Simulation summary

formula & symmetry & system & functional & remark & result & measured \\
\hline
Ruddlesden–Popper Cs2SnI2Cl2 & - & free carriers (electrons) & HSE06 with spin–orbit coupling & - & Seebeck coefficient (1e+18 cm⁻³ doping, 300 K) -431 μV/K; Seebeck coefficient (1e+19 cm⁻³ doping, 300 K) -234 μV/K; Seebeck coefficient (1e+20 cm⁻³ doping, 300 K) -64 μV/K & - \\
Pb2OClF & Cmme, orthorhombic & - & DFT (r2SCAN) & - & Fröhlich coupling constant α for electrons 2.37; binding energy of the electron polaron 81 meV; electron-polaron mass m_pol 0.60 m_0; average longitudinal optical (LO) phonon energy 33 meV & - \\
LaGa3(BO3)4 & R32 & electrons & r²SCAN with spin–orbit coupling & - & Seebeck coefficient (1e+18 cm⁻³ doping, 600 K) -709 μV/K; Seebeck coefficient (1e+19 cm⁻³ doping, 600 K) -511 μV/K; Seebeck coefficient (1e+20 cm⁻³ doping, 600 K) -314 μV/K; Seebeck coefficient (1e+21 cm⁻³ doping, 600 K) -125 μV/K & - \\
ErHCl & R-3m, rhombohedral & - & r²SCAN+rVV10 & - & lattice vibrational free energy at 50 K 89 meV atom⁻¹; lattice vibrational free energy at 100 K 86 meV atom⁻¹; lattice vibrational free energy at 200 K 73 meV atom⁻¹; lattice vibrational free energy at 298 K 52 meV atom⁻¹; lattice vibrational free energy at 600 K -45 meV atom⁻¹; lattice vibrational free energy at 1000 K -223 meV atom⁻¹ & - \\
Mg4Se3S & Pm-3m, cubic & free carriers (electrons) & HSE06 with spin–orbit coupling & - & Seebeck coefficient (1e+18 cm⁻³ doping, 300 K) -341 μV/K; Seebeck coefficient (1e+19 cm⁻³ doping, 300 K) -159 μV/K; Seebeck coefficient (1e+20 cm⁻³ doping, 300 K) -72 μV/K & - \\
ZnAl2Te4 & I-4 & - & r²SCAN with spin–orbit coupling & - & intrinsic carrier density at 900 K 8e+14 cm⁻³ & - \\
zirconium cobalt arsenide (ZrCoAs) & F-43m, cubic & - & DFT (r2SCAN) & - & average phonon frequency of the Zr atoms 195 cm^-1; average phonon frequency of the Co atoms 217 cm^-1; average phonon frequency of the As atoms 193 cm^-1 & - \\
Ti2Pt2InBi intermetallic & I-42d, tetragonal & - & DFT (r2SCAN) & - & Ti root mean square displacement (1D RMSD) at 298 K 0.073 Å; Pt root mean square displacement (1D RMSD) at 298 K 0.073 Å; In root mean square displacement (1D RMSD) at 298 K 0.077 Å; Bi root mean square displacement (1D RMSD) at 298 K 0.074 Å & - \\
α-tellurium dioxide & P41212, tetragonal & - & DFT (r2SCAN) & - & Raman shift Δν̃ of the most intense peak 642 cm^-1; area percentage of the strongest Raman peak 29; differential Raman cross section per unit volume of the strongest line 1300 ×10⁻⁹ per cm per sr; total Raman scattering efficiency 4700 ×10⁻⁹ per cm per sr; average electronic permittivity ε_el 5.01 & electronic permittivity 5.38 (alpha, tetragonal paratellurite, single crystal, along c, 300 K, FT-IR reflectance) \\
YbPo & Fm-3m, cubic & - & r²SCAN with spin–orbit coupling & The undoped crystal's own electrons and holes change the coefficient by 10 μV/K or more up to 10²¹ per cm³ at 300 K, up to 10²¹ at 600 K and up to 10²¹ at 900 K, and the second set's often at heavier doping and lower temperature too. Those values, of which some even have their sign reversed, hang on the overlap, and on giving electrons and holes the same relaxation time. r2SCAN can close a real gap. HSE06 gives these bands a gap of 0.45 eV; The holes are so heavy that they may hop rather than move in bands, which the calculation assumes & undoped electrical conductivity over relaxation time at 300 K 30 ×10¹⁸ per Ω m s; undoped electrical conductivity over relaxation time at 600 K 63 ×10¹⁸ per Ω m s; undoped electrical conductivity over relaxation time at 900 K 95 ×10¹⁸ per Ω m s & - \\
kyanite (Al2SiO5) & - & - & DFT (r2SCAN) & - & Al root mean square displacement (1D RMSD) at 0 K 0.042 Å; Si root mean square displacement (1D RMSD) at 0 K 0.037 Å; O root mean square displacement (1D RMSD) at 0 K 0.048 Å & - \\
Sr2YTaO6 & P21/c & - & DFT (r2SCAN) & - & lattice vibrational free energy at 50 K 56 meV atom⁻¹; lattice vibrational free energy at 100 K 53 meV atom⁻¹; lattice vibrational free energy at 200 K 42 meV atom⁻¹; lattice vibrational free energy at 298 K 21 meV atom⁻¹; lattice vibrational free energy at 600 K -79 meV atom⁻¹; lattice vibrational free energy at 1000 K -269 meV atom⁻¹ & - \\
SiTe2 & P21/c & at 300 K & r²SCAN+rVV10 & - & lattice thermal conductivity κ_L in the a direction 0.65 W m⁻¹ K⁻¹; b-axis lattice thermal conductivity 1.6 W m⁻¹ K⁻¹; κ_L along c 2.0 W m⁻¹ K⁻¹ & - \\
LaRu2Al2B & P4/mmm & - & DFT (r2SCAN) & - & average phonon frequency of the La atoms 106 cm^-1; average phonon frequency of the Ru atoms 186 cm^-1; average phonon frequency of the Al atoms 284 cm^-1; average phonon frequency of the B atoms 530 cm^-1 & - \\
TiAs2O7 (titanium pyroarsenate) & P21/c, monoclinic & - & DFT (r2SCAN) & - & highest polar LO phonon frequency 1004 cm^-1 & - \\
Ca4GeSe5 & I4, tetragonal & - & r²SCAN+rVV10 & - & r.m.s. amplitude of thermal vibration of Ca along the c-axis at T = 298 K 0.100 Å; r.m.s. amplitude of thermal vibration of Ca transverse to the c-axis at T = 298 K 0.099 Å; r.m.s. amplitude of thermal vibration of Ge along the c-axis at T = 298 K 0.105 Å; r.m.s. amplitude of thermal vibration of Ge transverse to the c-axis at T = 298 K 0.150 Å; r.m.s. amplitude of thermal vibration of Se along the c-axis at T = 298 K 0.095 Å; r.m.s. amplitude of thermal vibration of Se transverse to the c-axis at T = 298 K 0.097 Å & - \\